Computed values

Cs₂HgS₂ (I4/mmm)
functional: DFT (PBEsol)
mean atomic volume: 41.7 Å³ per atom

cooperite (PtS)
functional: DFT (PBEsol)
mean atomic volume: 18.3 Å³ per atom
lab value: volume 18.36 Å³/atom (diffraction)

Sn₂Sb₂Te₅ (Cm)
functional: MACE-MPA-0 (machine-learned potential)
mean atomic volume: 34.9 Å³ per atom

CoPtSi₂ (Pmc2₁)
functional: BEEF-vdW
mean atomic volume: 13.5 Å³ per atom

Ru₂PtNi (Cmmm)
functional: DFT-LDA
mean atomic volume: 12.9 Å³ per atom

WN (Pnma)
functional: DFT-LDA
mean atomic volume: 9.7 Å³ per atom
lab value: WN (P-6m2): volume 10.23 Å³/atom (diffraction)

Heusler Fe₂GaV, -2.25% biaxial strain in the (001) plane
functional: DFT (PBEsol)
mean atomic volume: 11.0 Å³ per atom

RuP (Pnma)
functional: DFT (r2SCAN)
mean atomic volume: 13.5 Å³ per atom

TaAlCo₄ (F4̄3m)
functional: PET-OMat-S (machine-learned potential)
mean atomic volume: 12.2 Å³ per atom

BeHg3Te2S2 (Cmm2)
functional: DFT (PBEsol)
mean atomic volume: 26.3 Å³ per atom

zinc-blende AlP
functional: GFN1-xTB (tight binding)
mean atomic volume: 21.5 Å³ per atom

ordered In₀.₂₅Ga₀.₅Al₀.₂₅P₀.₅As₀.₅ (Cm)
functional: MACE-MPA-0 (machine-learned potential)
mean atomic volume: 23.5 Å³ per atom